First-principles data

DFT-r2SCAN predicts that K2HfO3 (P63/mcm) has a shear modulus of 43 GPa and a Young's modulus of 112 GPa.

the RPA on formation and cohesion (on r²SCAN's orbitals) predicts that TiNb2C3 (P-3m1) (remark: from hcp Ti) has a formation energy by the RPA of -0.77 eV per atom.

DFT-r2SCAN predicts that Ti2MoC2 (C2/m) has an energy of formation of -0.66 eV/atom.

DFT-r2SCAN gives antiperovskite Y3TlC a shear modulus of 71 GPa and a Young's modulus of 165 GPa.

derived from the RPA on the spins' coupling (on r²SCAN+U's orbitals) predicts that Cu2MnI4 (I-42m) (remark: too small to rank the orders) has a lead of the best antiparallel order over parallel spins by the RPA of -0.4 meV per magnetic atom.

DFT-r2SCAN predicts that Rh (Fm-3m) has an energy of formation of 0.00 eV/atom.

DFT-r2SCAN gives La2OsB10 (Pbam) a density of 6.71 g/cm³, an energy above competing phases of -4 meV/atom, a cohesive energy of 6.58 eV/atom and a states at Fermi level of 0.09 per eV per atom.

diffusion Monte Carlo on cohesion (with LDA's fixed nodes) gives orthorhombic BaCl2 (Pnma) a cohesive energy by diffusion Monte Carlo of 4.52 eV per atom. Measurements on it find a cohesive energy of 305.5 kcal/mol (experimental atomization energy per formula unit).

r²SCAN+rVV10 predicts that CoC4H2O4·3H2O (Cc) has an energy of formation of -0.87 eV/atom.

DFT-r2SCAN predicts that CaRhGa6 (P4/mmm) has an energy of formation of -0.47 eV/atom.

DFT-r2SCAN predicts that the (100) surface of monetite (CaHPO4) (P1) has a surface energy of 0.65 J/m2.

DFT-r2SCAN gives the (111) Na3BeAlSi2O8 surface (P21212) (remark: may be polar) a surface energy of 1.13 J/m2.

DFT-r2SCAN gives the (10-10) La2Mn3Cu9As7 surface (P-6) (remark: may be polar) a surface energy of 0.75 J/m2.

DFT-r2SCAN predicts that the (111) SrReO4 surface (Pbcn) has a surface energy of 0.46 J/m2.

HSE06 fit to orders gives MgNi2F6 (P42/mnm) (transition: Néel) a mean-field Néel temperature by the fit to orders in HSE06 of 29 K, a Curie-Weiss temperature by the fit to orders in HSE06 of -31 K, a magnon bandwidth by the fit to orders in HSE06 of 9 meV and a magnon speed by the fit to orders in HSE06 of 2.3 km/s.

DFT-HSE06 gives SrB4O7 (Pmn21) a theoretical least direct gap of 9.59 eV and a theoretical band gap with spin-orbit coupling of 9.22 eV. As measured, SrB4O7 (Pmn21) has an optical gap of 10.33 eV (orthorhombic Pmn21, optical absorption edge).

DFT (LDA) gives BaRuB (P4/nmm) a net moment of 0.00 μB/atom.

a learned potential, at 300 K with vibrations, on a structure that the potential relaxed and DFT didn't predicts that cubic GaP has a volume at 300 K with vibrations by a learned potential of 20.32 Å³ per atom. Measurements on it find a volume of 20.24 Å³/atom (diffraction).

DFT-r2SCAN predicts that Th3Pt4 (R-3) has a bulk modulus of 136 GPa.

DFT-r2SCAN predicts that the (20-21) Ti3Al surface (P63/mmc) has a work function of 4.10 eV.

DFT-r2SCAN predicts that PtTe5 (P-3m1) has a theoretical band gap of 0.00 eV.

r²SCAN+rVV10 predicts that TmCoCl (P-3m1) has a density of 6.91 g/cm³, an energy above competing phases of -33 meV/atom and a states at Fermi level of 0.20 per eV per atom.

r²SCAN+U gives CuMg2IrO6 (P21/c) a shear modulus of 64 GPa and a Young's modulus of 166 GPa.

DFT-r2SCAN predicts that BaGe3 (I4/mmm) has a theoretical band gap of 0.00 eV. Experiment gives it a band gap of 0 eV (a metal, no gap).

HSE06+D3 predicts that Ag2ZnSiTe4 (I-4) has a net moment of 0.00 μB/atom.

DFT-HSE06 predicts that Sc2V3O8 (C2/m) has a theoretical least direct gap of 1.96 eV.

DFT-r2SCAN predicts that the (10-14) RhBO3 surface (R-3c) has an ionization energy of 6.33 eV.

the RPA on formation and cohesion (on r²SCAN's orbitals) predicts that Ti2NbC (C2/m) (remark: from hcp Ti) has a formation energy by the RPA of -0.44 eV per atom.

DFT-r2SCAN predicts that the (100) MgBe2Se3 surface (Cmc21) has a surface energy of 0.41 J/m2.

DFT-r2SCAN predicts that the (100) surface of Ti6Fe7Al16 (Fm-3m) has a work function of 4.28 eV.

DFT-HSE06 predicts that Ba4OCl6 (P63mc) has a theoretical band gap of 5.91 eV.

DFT-r2SCAN gives Y4Ni2Zn3 (Cmmm) a bulk modulus of 71 GPa.